Simulation summary

Formula & Symmetry & System & Theory & Remark & Result & expt. \\
\hline
Ta4CN & C2/m & - & G0W0 from r2SCAN & - & excited-electron lifetime at 2 eV from one-shot GW 10.7 fs; electron λ$_{inel}$ (2 eV, G₀W₀) 5.8 nm; electron λ$_{inel}$ (5 eV, G₀W₀) 0.8 nm; quasihole lifetime at 2 eV from one-shot GW 13.6 fs; hole IMFP at 2 eV (G0W0) 4.3 nm & - \\
CdCrIO6 & P312 & - & r2SCAN+U & - & bulk modulus B 129 GPa & - \\
Ca2Ga2SeS4 & P-3m1 & - & r2SCAN+rVV10 & - & mean atomic volume 23 Å^3/atom & - \\
Ge$_4$La$_3$Ni$_4$ & Immm & - & DFT-r2SCAN & - & mean atomic volume 19 Å^3/atom & - \\
Ba$_3$MgNbO$_9$Ta & P3m1 & gap: HSE06, wavelength: 589, thickness: 500 & an independent-particle absorption spectrum (r2SCAN, shifted to HSE06's gap) & - & calculated energy of the absorption threshold above the fundamental gap 0.36 eV; refractive index at 589 nm 2.11; birefringence at 589 nm 0.023 & - \\
Pd2Al & Pnma & (013) surface & DFT-r2SCAN & - & work function φ 4.8 eV & - \\
α-As$_2$BaZn$_2$ & Pnma & - & DFT-r2SCAN & - & bulk modulus B 59 GPa & - \\
CsS$_2$Sb & P2$_1$/c & - & DFT-HSE06 & - & calculated lowest direct bandgap 2.79 eV & - \\
Ge$_3$O$_{12}$Sr$_3$Y$_2$(110) surface & Ia-3d & - & DFT-r2SCAN & - & surface energy γ 1.4 J m⁻² & - \\
Nb$_{25}$O$_{40}$Sr$_4$ & P2/m & - & DFT-r2SCAN & - & plasma frequency anisotropy ω$_p$,mid/ω$_p$,max along the principal axes 0.82; solar absorptivity of a planar surface 65 %; visible light transmittance of a film 10 nm thick 39 %; negative of the ratio of the real to the imaginary part of the permittivity at 633 nm 0.00; reflectance at 633 nm 37 %; polarization-dependent reflectance difference (633 nm) 17 points & - \\
Hf$_3$Si & Cmcm & - & DFT-r2SCAN & - & mass density 11.76 g/cc; energy relative to competing phases 84 meV per atom; cohesive energy per atom 6.50 eV/atom; electronic DOS g(E$_F$) 0.71 per eV per atom & - \\
N$_2$SrTh & R-3m & - & r2SCAN, of the electrons alone, at long wavelengths & - & refractive index (RI) 2.627; double refraction 0.236 & - \\
K2NiF4-type Ca$_2$O$_4$Si & I4/mmm & - & r2SCAN0 & - & mean atomic volume 10 Å^3/atom & Ca2O4Si (P21/c): volume = 12.33 Å³/atom (diffraction) \\
MoRe$_5$Ti$_4$(112) surface & P4/mmm & - & DFT-r2SCAN & - & work function φ 4.3 eV & - \\
NdTh & R-3m & - & phonons alone in r2SCAN, at 300 K & - & r2SCAN electron mean free path at 300 K 1.9 nm & - \\
LiNa$_3$S$_6$Th$_2$ & C2/m & - & DFT-HSE06 & - & calculated E$_{gap}$ 3.8 eV & - \\
Lu$_2$O$_7$V$_2$(20-1) surface & C2/m & - & DFT-r2SCAN & - & surface energy γ 0.9 J m⁻² & - \\
VCoB3 & Cmcm & (131) surface, no spin & DFT-r2SCAN & - & work function φ 4.9 eV & - \\
CuHg2AlSe4 & I-4 & - & r2SCAN+rVV10 & - & mass density 6.75 g/cc; energy relative to competing phases 7 meV per atom; cohesive energy per atom 3.00 eV/atom & - \\
AgAuCd$_2$ & Fm-3m & - & DFT-r2SCAN & - & mass density 11.75 g/cc; energy relative to competing phases 3 meV per atom; cohesive energy per atom 2.27 eV/atom; electronic DOS g(E$_F$) 0.24 per eV per atom & - \\
CrK$_2$O$_3$ & Cmc2$_1$ & - & r2SCAN+U & the magnetic order is undecided & maximum atomic magnetic moment μ$_{max}$ 1.52 μ_B; saturation magnetisation μ_0M_s 0.21 T; energetic preference for ferromagnetism over the lowest-lying alternative ordering 0.0 meV per magnetic atom & - \\
YBi(PO4)2 & I-4m2 & - & DFT-HSE06 & - & calculated lowest direct bandgap 6.26 eV; calculated band gap with SOC 4.98 eV; mass density 5.39 g/cc; energy relative to competing phases 24 meV per atom & - \\
Ca$_4$O$_5$Zn & C2/m & carriers: both & DFT-HSE06 & - & minimum direct CB1–CB2 splitting near the CBM (HSE06, up to 5 eV) 1.71 eV; smallest eigenvalue of the HSE06 hole effective mass tensor 1.44 m_0; largest eigenvalue of the HSE06 hole effective mass tensor 11.34 m_0; assured valence-band density of states effective mass at the HSE06 level 6.05 m_0; N$_v$*K* for holes (HSE06) 3.1; assured N$_v$*K* for holes (HSE06) 3.1 & - \\
AlNb$_2$Zn$_3$ & R-3m & - & DFT-r2SCAN & - & mean atomic volume 15 Å^3/atom & - \\
KAg3Al2 & Cmcm & - & DFT-r2SCAN & - & mass density 5.16 g/cc; energy relative to competing phases -27 meV per atom; cohesive energy per atom 2.88 eV/atom; electronic DOS g(E$_F$) 0.24 per eV per atom & - \\
As$_2$HgSn$_2$ & C2/m & - & r2SCAN+rVV10 & - & formation enthalpy 0.0 eV/atom & - \\
S$_9$Ta$_2$ & P-1 & - & r2SCAN+rVV10 & - & calculated E$_{gap}$ 1.1 eV & - \\
CuSi$_4$Zr$_2$(021) surface & Cmcm & - & DFT-r2SCAN & - & work function φ 4.6 eV & - \\
Ga$_3$Hf$_2$Ni & Cm & - & DFT-r2SCAN & - & mean atomic volume 16 Å^3/atom & - \\
Ag2MgMnO4 & P2/m & - & Boltzmann equation in r2SCAN & without scattering by spins & κ$_L$,max/κ$_L$,min (r2SCAN, 300 K) 1.98; lattice thermal conductivity along the least conductive direction at 300 K (r2SCAN) 15.64 W/(m K); average κ$_L$ at 300 K (BTE, r2SCAN) 25.00 W/(m K) & - \\
Li$_2$MnO$_8$P$_2$V & P2$_1$/m & - & DFT-HSE06 & - & calculated lowest direct bandgap 3.90 eV & - \\
Ba$_2$O$_6$TaY & I4/m & - & DFT-r2SCAN & - & lattice thermal conductivity along the a axis at 300 K from the Boltzmann transport equation with r2SCAN 2.10 W/(m K); BTE-calculated b-direction phonon thermal conductivity κ$_{ph}$ at 300 K in r2SCAN 2.10 W/(m K); κ$_L$ along c at 300 K (r2SCAN-BTE) 2.20 W/(m K); mean free path above which phonons carry half of the heat at 300 K (Boltzmann transport, r²SCAN) 1.9 nm; r2SCAN-BTE orientationally averaged lattice thermal conductivity at 300 K in the isotopically pure limit 2.13 W/(m K); four-phonon (4ph) share of scattering among the phonons responsible for heat transport at 300 K from the Peierls–Boltzmann equation in r2SCAN 22.0 % & - \\